According to r2SCAN+rVV10, CdSbAs (010) [I212121] has a surface energy of 0.64 J/m².
According to Boltzmann equation in r2SCAN, Al4CO4 [Cmc21] has a share of the lattice thermal conductivity that is tunnelling between modes at 300 K by the Boltzmann equation in r2SCAN of 0.55 %, a ratio of the lattice thermal conductivity in r2SCAN at 300 K in the best direction to that in the worst of 1.6, a lattice thermal conductivity in r2SCAN at 300 K in the worst direction of 37.1 W/(m K), a mean width of the phonons, as a share of their frequency, in r2SCAN at 300 K of 0.4 % and a mean lattice thermal conductivity at 300 K by the Boltzmann equation in r2SCAN of 47.73 W/(m K).
At the r2SCAN level, PtCo [I41/amd] shows a formation energy of -0.10 eV per atom. Experimentally, PtCo (P4/mmm) has a formation enthalpy of -26.8 kJ/mol (ordered).
At the r2SCAN level, Bi3S4Cl [P21/m] shows a formation energy of -0.55 eV per atom.
According to HSE06 with spin-orbit coupling where it matters, averaged at 300 K, over all directions, Si16BC14N [Pmm2] (carriers: holes) has a mean hole mass in HSE06 of 0.63 mₑ.
According to r2SCAN, HgBe3I4Br4 [Cc] has a formation energy of -0.81 eV per atom.
At the r2SCAN level, BaTiO4BF [P63] shows an electronic permittivity by r2SCAN of 3.39.
At the PBEsol level, Pd3LiH4 [Pbam] shows a logarithmic mean energy of the phonons that couple of 25.9 meV, a London penetration depth without defects of 56 nm, a coherence length without defects of 40 nm, a spread of the superconducting gap over the Fermi surface of 68 % and a product of λ and the phonons' mean square energy of 2851 meV².
According to r2SCAN, MgNaKBr2Cl2 [Pnma] has a volume of 32.4 Å³ per atom.
At the r2SCAN level, the (001) surface of Ti4Ta5O [Immm] shows a surface energy of 2.18 J/m².
According to r2SCAN, the (001) surface of Ca4YO5 [I4/m] has a work function of 3.20 eV.
According to r2SCAN+D4, Bi6PtTe2 [P-3m1] has a density of 9.79 g/cm³, an energy above competing phases of 107 meV/atom and a states at Fermi level of 0.415 per eV per atom.
According to phonons alone in PBEsol, at 300 K, KAu5 [P6/mmm] has a mean free path of electrons at 300 K of 19.7 nm.
At the r2SCAN level, CrB2 [P63/mmc] shows a shear modulus of 252 GPa and a Young's modulus of 585 GPa. When CrB2 (P6/mmm) is measured, the shear modulus is 175 GPa (single crystal, 300 K, rectangular parallelepiped resonance) and the Young's modulus is 540 GPa.
According to r2SCAN, for one domain at 0 K, BeNa6O4 [P63mc] has a size of the longitudinal piezoelectric coefficient d along c of 5.0 pC/N.
According to r2SCAN, Al5S8H [P1] has a density of 2.07 g/cm³ and a cohesive energy of 4.23 eV/atom.
According to r2SCAN+rVV10, In4CdP4Se [R3m] has a calculated band gap of 0.89 eV.
At the r2SCANh level, T12-silicon shows a net magnetic moment of 0.00 μB per atom.
At the r2SCAN level, GaInAg2Te3Se (01-1) [P1] shows a surface energy of 0.28 J/m².
According to r2SCAN+rVV10, Ge4S5 [I4/m] has a volume of 19.4 Å³ per atom.
At the HSE06 level, SnTi2Ra3O9 [P-3m1] shows a calculated band gap of 3.98 eV.
According to HSE06, on the structure from r2SCAN+U, of the electrons alone, at long wavelengths, FeInF5 [C2/c] has a birefringence of 0.007 and a refractive index of 1.506.
According to r2SCAN+D4, zirconium tritelluride [Cmcm] has a bulk modulus of 40 GPa.
At the r2SCAN level, Al5Mg3ScC6 (001) [Cm] shows a surface energy of 1.29 J/m².